Calculated properties

compound & symmetry & case & observed & theory & result \\
\hline
ordered Sc0.5In0.25Ga0.25N & C2/m, No. 12 & - & - & PET-OMAD-S+D3(BJ) (machine-learned potential) & directionally averaged lattice thermal conductivity κ_L at 300 K 7.878 W/(m·K); average κ_L at 300 K (isotopically pure) 7.892 W/(m·K) \\
LiAgS & Cmme, No. 67 & - & - & r2SCAN & directionally averaged lattice thermal conductivity κ_L at 300 K 2.614 W/(m·K); average κ_L at 300 K (isotopically pure) 2.660 W/(m·K) \\
ordered ZnSn0.5Ge0.5P2 & I-4, No. 82 & - & - & PET-MAD-S 1.6 (machine-learned potential) & directionally averaged lattice thermal conductivity κ_L at 300 K 30.48 W/(m·K); phonon thermal conductivity perpendicular to the c-axis at 300 K 30.99 W/(m·K); lattice contribution to the c-axis thermal conductivity at 300 K 29.44 W/(m·K); average κ_L at 300 K (isotopically pure) 33.69 W/(m·K) \\
CuInSe2 & P-4m2, No. 115 & - & CuInSe2 (I-42d): thermal conductivity 3.7 W/(m K) (298 K); CuInSe2 (chalcopyrite, I-42d): thermal conductivity 0.086 W/(cm K), thermal conductivity 3.7 W/(m K) (300 K) & PET-OMAD-S (machine-learned potential) & directionally averaged lattice thermal conductivity κ_L at 300 K 6.256 W/(m·K); phonon thermal conductivity perpendicular to the c-axis at 300 K 6.555 W/(m·K); lattice contribution to the c-axis thermal conductivity at 300 K 5.660 W/(m·K); average κ_L at 300 K (isotopically pure) 6.310 W/(m·K) \\
chalcopyrite CdSiP2 & - & - & thermal conductivity 13.6 W/(m K) (chalcopyrite, single crystal), thermal conductivity 13.6 W/(m K) (295 K) & PET-OMat-S (machine-learned potential) & directionally averaged lattice thermal conductivity κ_L at 300 K 11.55 W/(m·K); phonon thermal conductivity perpendicular to the c-axis at 300 K 11.88 W/(m·K); lattice contribution to the c-axis thermal conductivity at 300 K 10.88 W/(m·K); average κ_L at 300 K (isotopically pure) 11.88 W/(m·K) \\
Cu4TiS4 & I-42m & - & - & PET-OMat-S (machine-learned potential) & directionally averaged lattice thermal conductivity κ_L at 300 K 3.260 W/(m·K); phonon thermal conductivity perpendicular to the c-axis at 300 K 3.511 W/(m·K); lattice contribution to the c-axis thermal conductivity at 300 K 2.756 W/(m·K); average κ_L at 300 K (isotopically pure) 3.281 W/(m·K) \\
ordered Sc0.25In0.25Al0.5N & C2/m, No. 12 & external pressure of 6 GPa & - & PET-OMat-S (machine-learned potential) & directionally averaged lattice thermal conductivity κ_L at 300 K 14.09 W/(m·K); average κ_L at 300 K (isotopically pure) 14.10 W/(m·K) \\
CdTe & - & - & thermal conductivity 5.85 W/(m K) (sphalerite, 300 K) & PET-OMat-S+D3(BJ) (machine-learned potential) & directionally averaged lattice thermal conductivity κ_L at 300 K 5.316 W/(m·K); average κ_L at 300 K (isotopically pure) 5.444 W/(m·K) \\